Computed values

Within rSCAN, Sr2NiCu (R3m) (remark: doubtful: it includes the strain energy of another functional's geometry) is found to have a ΔE_f of -0.04 eV per atom. LiNbOsSi (F-43m) was studied in r2SCAN meta-GGA, where its ΔE_f equals -0.54 eV per atom. Within TASK, Zn2Hg2Se3Te (P3m1) is found to have an electron effective mass m* of 0.08 m0. antiperovskite AlLu₃C was studied in HISS, where its cell volume per atom equals 21.3 Å^3/atom. Hf2Ge (I4/mcm) (+1.5% uniaxial strain along [100]) was studied in MS0 (remark: doubtful), where its density of electronic states g(E) within roughly 0.2 eV on either side of the Fermi level equals 0.357 states/eV per atom. As measured, MgSb2O6 (P42/mnm) has a formation enthalpy of -1733 kJ/mol (at 298 K, from the Gibbs energy and entropy). Within r2SCAN+D3(BJ)-ATM, MgSb₂O₆ (P3̄1m, #162) is found to have a ΔE_f of -1.92 eV per atom. VSe₂ (R3̄m, #166) (lattice parameters set to TaSe₂ values) was studied in rVV10, where its average nearest-neighbor distance equals 2.549 Å and its mean distance d_avg of the 6 nearest atoms from the V site equals 2.549 Å. Within r2SCAN meta-GGA, Zr₂N (I4₁/amd, #141) (under biaxial strain of +3% in the (001) plane) is found to have a lowest Γ-point phonon frequency excluding acoustic modes (imaginary reported as negative) of 159.1 cm⁻¹. Within SCAN+rVV10, Sc₂Ba₃O₆ (I4/mmm, #139) is found to have a hole effective mass (harmonic mean over directions) of 1.415 m0. Within r2SCAN meta-GGA, Al₃RhRu₂ (Cmmm, #65) (lattice parameters set to Ru₂NiAl₃ values) is found to have a lowest Γ-point phonon frequency excluding acoustic modes (imaginary reported as negative) of 144.7 cm⁻¹. Within SevenNet-0 (machine-learned potential), NaLiSeO4 (I-4) is found to have a ΔE_f of -1.42 eV per atom. Within MACE-MPA-0 (machine-learned potential), ZnV₃ (Pm3̄n, #223) (remark: without LO-TO splitting) is found to have a highest optical phonon frequency at Γ of 170 cm⁻¹. Within PET-MAD-S 1.6 (machine-learned potential), ordered Cd₀.₂₅Zn₀.₇₅Se₀.₂₅Te₀.₅S₀.₂₅ (Pm, #6) is found to have a compression modulus of 52 GPa. Sc6InN7 (Immm) was studied in MACE-MPA-0 (machine-learned potential), where its lowest Γ-point phonon frequency excluding acoustic modes (imaginary reported as negative) equals 103.4 cm⁻¹. ZnLaAs (P6₃/mmc, #194) was studied in HISS, where its density of electronic states g(E) within roughly 0.2 eV on either side of the Fermi level equals 0.117 states/eV per atom, its arithmetic mean of the Voigt and Reuss shear moduli equals 52.78 GPa, its polycrystalline Young's modulus (Hill) equals 129.3 GPa, its C11 equals 152.1 GPa, its C12 equals 52.18 GPa and its C13 equals 49.64 GPa. ZnCd₂BeS₄ (R3m, #160) ([112̄0] axis strained uniaxially by -1.2%) was studied in HSE06 hybrid DFT, where its calculated bandgap equals 2.55 eV.